DFT results

When C₄H₃N₃ (#7) (+3% [001] uniaxial strain) is calculated with r2SCAN+D3(BJ) (remark: doubtful), the hole effective mass (harmonic mean over directions) is 5.177 m_0. When Sc3Cu (Pm-3m) is calculated with optB88-vdW, the mean carrier speed at the Fermi energy is 1.373 10⁵ m/s. When HfS5 (Cmcm) is calculated with LDA (remark: doubtful: it includes the strain energy of another functional's geometry), the ΔH_f is -0.9 eV atom⁻¹. When CoCuO₄ (#109) is calculated with PET-OMat-S (machine-learned potential), the softest optical mode frequency at q = 0 (negative if unstable) is -109.5 cm^-1. When C₅H₄N₂O₃Se₂ (#2) (at 2 GPa) is calculated with LDA, the hole effective mass (harmonic mean over directions) is 1.962 m_0. When K₂CdTiO₄ (#82) is calculated with PBEsol, the elastic stiffness c33 is 38.21 GPa, the elastic stiffness c44 is 23.41 GPa, the Poisson's ratio (Voigt–Reuss–Hill average) is 0.370, the polycrystalline P-wave velocity is 4.089 km s⁻¹, the shear sound speed (polycrystalline) is 1.859 km s⁻¹ and the elastic-constant Debye temperature T_D is 241.1 K. When L12 CoPt₃ ((110) in-plane biaxial strain of -1%) is calculated with PBEsol+SOC, the net spin moment is 0.7 μ_B/atom. In experiments on unstrained Co0.25Pt0.75 (Pm-3m), the saturation moment per atom is 0.7 μB. When Y₂ScAlN₄ (#12) (-1% [010] uniaxial strain) is calculated with PBEsol, the length of lattice vector a is 10.69 angstrom, the unit-cell parameter b is 3.204 angstrom, the lattice constant c is 5.679 angstrom, the calculated density is 5.287 g cm⁻³, the average nearest-neighbor distance ⟨d_NN⟩ is 2.227 angstrom and the shortest Y–neighbor distance in the first coordination shell is 2.329 angstrom. We ran r²SCAN on Zr₃Ga₄ (#71) and found that its length of lattice vector a is 3.823 angstrom, its unit-cell parameter b is 3.910 angstrom, its lattice constant c is 17.46 angstrom, its calculated density is 7.028 g cm⁻³ and its average nearest-neighbor distance ⟨d_NN⟩ is 2.589 angstrom. We ran rev-vdW-DF2 on ZrSeS (#164) (remark: doubtful: the gap is so narrow that the bands may be crossed or inverted) and found that its calculated smallest direct gap is 0.666 eV. We ran PBEsol on Pb₂SnSiP₄ (#82) and found that its calculated band gap is 0.2 eV. When SrAg₂IrF₈ (#10) is calculated with HSE06, the net spin moment is 0.1 μ_B/atom. We ran HSE06 on Fe8Si (I4/mmm) (no spin) and found that its mean atomic volume is 10 Å³ per atom. When IrHgSe₄ (#10) is calculated with PBEsol, the calculated band gap is 0.0 eV. When AlAgMo2O8 (P-3m1) (on the lattice of ScAgMo2O8) is calculated with DD-r2SCANH, the calculated smallest direct gap is 6.540 eV. We ran PBEsol on Hf₂TiW₃C₂ (#156) ((0001) in-plane biaxial strain of +0.75%) and found that its N(E) within ~0.2 eV of E_F is 0.953 states/eV per atom, its strain energy per atom is 1.761 meV per atom and its average in-plane normal stress (+ tensile, − compressive) is 2.808 GPa. We ran PET-OMat-S (machine-learned potential) on Fe₅Si (#123) and found that its Hill shear modulus is 79.98 GPa, its polycrystalline Young's modulus (Hill) is 200.9 GPa, its elastic stiffness c11 is 177.8 GPa, its elastic stiffness c12 is 87.08 GPa, its elastic stiffness c13 is 123.7 GPa and its elastic stiffness c33 is 257.9 GPa. We ran Stillinger-Weber (force field) on Cd₃Se₂Te (#156) and found that its mean atomic volume is 30 Å³ per atom. We ran HSE06 on CoPtAl2 (P21) (-0.75% uniaxial strain along [100]) and found that its N(E) within ~0.2 eV of E_F is 0.175 states/eV per atom, its spin polarization around the Fermi energy is -42.14 % and its largest on-site spin moment is 1.524 Bohr magnetons. We ran PET-OMat-S (machine-learned potential) on Cu₅NiAl₆ (#65) (remark: without LO-TO splitting) and found that its top zone-centre optical mode is 332 cm^-1. We ran rSCAN on SnSi4C (Imm2) (-3.6% biaxial strain in the (001) plane) and found that its calculated band gap is 0.0 eV. When CrFe₃Te₄ (#215) ((001) in-plane biaxial strain of -3%) is calculated with PBEsol+DMFT, the largest lasting magnetic moment of any d shell in the paramagnetic regime is 1.984 Bohr magnetons and the largest instantaneous d-shell moment m_inst is 2.598 Bohr magnetons. When Ga₄NPSb₂ (#160) is calculated with PET-MAD-S 1.6 (machine-learned potential), the elastic stiffness c11 is 57.55 GPa, the elastic stiffness c12 is 89.24 GPa, the elastic stiffness c13 is 42.69 GPa, the elastic stiffness c33 is 141.8 GPa and the elastic stiffness c44 is 27.21 GPa. We ran vdW-DF-C09 on AsO₂ (#53) (at 4.5 GPa) and found that its mean atomic volume is 13 Å³ per atom. In the lab, AsO2 (Pnma) at ambient pressure shows a volume of 13.63 Å³/atom (diffraction). When Ta2Pd3Au4 (C2/m) is calculated with AM05, the N(E) within ~0.2 eV of E_F is 0.419 states/eV per atom. We ran HSE06 on Y₂TiCu₆ (#191) and found that its calculated band gap is 0.0 eV. We ran PBEsol on MgSiB₄ (#47) and found that its mean atomic volume is 9 Å³ per atom. We ran PBEsol on MoSn₂O₆ (#136) (remark: doubtful) and found that its R at 589 nm is 17.53 %, its real part of the complex refractive index at 589 nm is 2.191, its real part of the complex refractive index at 193 nm is 1.960 and its absorption index k at 193 nm is 1.031. When Gd₂Ni₈SiGe (#71) is calculated with HSE06, the calculated band gap is 0.0 eV. We ran r²SCAN on Cu₁₂Sn₃Sb (#42) and found that its N(E) within ~0.4 eV of E_F is 0.240 states/eV per atom. We ran PET-OMat-S (machine-learned potential) on Hf5Mn3 (P4/mmm) and found that its ΔH_f is -0.1 eV atom⁻¹. When Cd₃Y₃AgCuZn (#174) is calculated with PET-OMat-S (machine-learned potential), the softest optical mode frequency at q = 0 (negative if unstable) is 79.58 cm^-1.